crystal & space group & system & theory & result & measured \\
\hline
cubic CsI & - & - & DFT-PBE & volume 50.9 Å³ per atom & volume 47.62 Å³/atom (diffraction) \\
Sc2ZnAl & P4/mmm & - & DFT-PBE & density of states within about 0.2 eV of the Fermi level 0.628 states/eV per atom; mean Fermi velocity 3.251 10⁵ m/s & - \\
cubic Au$_3$Si & Fm$\bar{3}$m & - & DFT (LDA) & density of states within about 0.2 eV of the Fermi level 0.183 states/eV per atom; mean Fermi velocity 11.67 10⁵ m/s & - \\
SiO2 & P6422 & +4.5% uniaxial strain along [1-100] & non-SCC DFTB (tight binding) & energy relative to the unstrained cell 10.36 meV/atom; uniaxial stress, positive in tension 5.899 GPa & - \\
tetragonal TlAlAs$_2$ & P4/mmm & at 4.5 GPa & DFT-PBE & mean Fermi velocity 9.497 10⁵ m/s & - \\
rhombohedral SnSb$_2$O$_6$ & R3 & - & PBE+D3(BJ) & volume 15.0 Å³ per atom & - \\
orthorhombic Zn$_4$SeTe$_3$ & Pmm2 & - & DFT-PBEsol & elastic Debye temperature 233.5 K & - \\
CoFeTe3O8 & C2, no. 5 & - & PBE+U & lattice constant a 12.87 Å; lattice constant b 5.348 Å; lattice constant c 11.81 Å; β of the conventional cell 98.10 ° & - \\
tetragonal GeSi$_7$ & I$\bar{4}$2m & - & Tersoff (force field) & volume 20.3 Å³ per atom & - \\
monoclinic Fe$_3$CoB$_4$ & Pm & - & DFT-PBEsol & formation energy -0.45 eV per atom & - \\
tetragonal HfZr$_3$O$_8$ & P$\bar{4}$m2 & - & PBE0@PBE & calculated band gap 6.89 eV & - \\
tetragonal Hf$_2$ZrTiO$_8$ & P$\bar{4}$2m & -1% uniaxial strain along [110] & DFT-PBEsol & energy relative to the unstrained cell 0.330 meV/atom; uniaxial stress, positive in tension -0.845 GPa & - \\
monoclinic SnVN$_2$F$_2$ & Pm & - & PET-OMat-S (machine-learned potential) & volume 12.3 Å³ per atom & - \\
15R-SiC & - & -1.5% biaxial strain in the (0001) plane & DFT-PBEsol & lattice constant a 3.036 Å; lattice constant c 37.91 Å; density 3.301 g/cm³; mean distance to the nearest neighbour 1.866 Å; shortest distance from Si to its first shell of neighbours 1.865 Å; longest distance from Si to its first shell of neighbours 1.891 Å & unstrained SiC (15R, R3m): a = 3.08, c = 37.82 Å, density 3.21 g/cm³ \\
AlB5N6 & P-62m & -1.5% uniaxial strain along [1-100] & GFN1-xTB (tight binding) & energy relative to the unstrained cell 4.005 meV/atom; uniaxial stress, positive in tension -8.396 GPa & - \\
monoclinic SnGe$_3$O$_8$ & P2 & +1% uniaxial strain along [001] & DFT-PBEsol & static dielectric constant 14.8 & - \\